First-principles data

UAs2 (uranium diarsenide) (P4/nmm, no. 129) was studied in PBE, where its site-resolved spin magnetic moment of U equals 1.46 Bohr magnetons. Experiment gives UAs2 (P4/nmm) an ordered moment of 1.6 μB (tetragonal, for U, neutron diffraction).
USi3 (uranium trisilicide) (Pm-3m, no. 221) was studied in optB88-vdW, where its site-resolved spin magnetic moment of U equals 0.00 Bohr magnetons.
Within PBE, UB4 (uranium tetraboride) (P4/mbm, no. 127) is found to have a site-resolved spin magnetic moment of U of 0.00 Bohr magnetons.
Within PBEsol, UN (Fm-3m) is found to have a site-resolved spin magnetic moment of U of 0.89 Bohr magnetons. Measurements on it find an ordered moment of 0.75 μB (rocksalt, for U, neutron diffraction).